Computed values

Measurements on undoped CdP2 (P43212) find a band gap of 2.02 eV (single crystal, 293 K). At the PBEsol level, an In substitutional on Cd (In_Cd) in orthorhombic cadmium diphosphide (1 in 8) (remark: doubtful: the k-points may have missed a band edge, or a crossing of bands) shows a calculated widest gap near the Fermi level of 1.322 eV.
At the r²SCAN+D3(BJ)-ATM level, La2ScTe2S2 in I4/mmm shows a volume of 27.2 Å³ per atom.
According to PET-OMat-S (machine-learned potential), a Ge substitutional on P (Ge_P) in lacroixite (NaAlPO4F) (1 in 4) has a substitution energy of 4.68 eV.
At the TM level, tetragonal ZrTa2Nb3 in No. 123 (remark: doubtful: it includes the strain energy of another functional's geometry) shows a formation energy of 0.05 eV per atom.
At the PBEsol level, a neutral Ba vacancy (V_Ba) (site 4 of 4) in orthorhombic Ba4Au3Al in No. 25 (32-atom cell) shows a density of states within about 0.4 eV of the Fermi level of 0.742 states/eV per atom.
According to PBEsol, orthorhombic ordered Cu5Hg2Al0.5Ga0.5 in No. 65 has a density of states within about 0.4 eV of the Fermi level of 0.244 states/eV per atom.
According to r2SCAN, tetragonal MgMnPd6(1 0 0) in No. 107 (3.9 Å film) has a density of states within about 0.2 eV of the Fermi level of 0.590 states/eV per atom, a spin polarisation near the Fermi level of 0.47 % and a largest spin moment on one atom of 4.224 μB.
According to LDA, a Fe substitutional on W (Fe_W) in monoclinic WSnS4 in No. 8 (1 in 6) has a density of states within about 0.4 eV of the Fermi level of 0.432 states/eV per atom, a spin polarisation near the Fermi level of -1.44 %, a net spin moment of the cell of 0.364 μB and a largest spin moment on one atom of 0.872 μB.
According to sX-LDA, the (010) surface of Cs2SnHg2Te4 in C2/m (7.0 Å film) has a calculated smallest direct gap of 1.492 eV.
According to r2SCAN, a (100) thin film of Hf5In2 (about 13 Å thick ({211} on the underlying cubic axes)) has a density of states within about 0.2 eV of the Fermi level of 1.032 states/eV per atom.
According to r2SCAN, a S substitutional on Cl (S_Cl) (2-fold site) in triclinic H8CdCuO4Cl4 in No. 2 (1 in 12) has a substitution energy of 2.46 eV.
At the HSE06 level, W substituting for Ta (12-fold site) in Ta3B2 in P4/mbm (1 in 18) (remark: doubtful: it includes the strain energy of another functional's geometry) shows a substitution energy of -0.02 eV.
At the mBEEF level, CdHg3SeS3 in R3m shows an energy of mixing from CdHg3Se4 and CdHg3S4 in the P-43m structure of 4.416 meV/atom.
At the MS-PBEl level, trigonal WAlN2(11-20) in No. 156 (6.0 Å film) (remark: doubtful: it includes the strain energy of another functional's geometry) shows a surface energy of 1.60 J/m².
At the r2SCAN level, P substituting for Te (next to 3 Hg and 1 Mg) in MgHg2STe2 in Cm (1 in 12) shows a substitution energy of 1.39 eV.
According to r2SCAN, a neutral Ta-on-Al antisite in TaAl in P63/mmc (36-atom cell) has a mean outward shift of the defect site's first shell of neighbours of 0.021 Å and a largest shift of a host atom of 0.030 Å.